compound & space group & case & experiment & method & calculated largest energy gap near the Fermi level [eV] & calculated E_gap (HOMO-LUMO) [eV] \\
\hline
Hg₂TeBr₃ & P2₁/c, monoclinic & neutral tellurium vacancy (V_Te), supercell of 24 atoms & undoped Hg2TeBr3 (P21/c): band gap 2.03 eV (optical absorption edge) & HSE06+D3(BJ) & 2.511 & 2.511 \\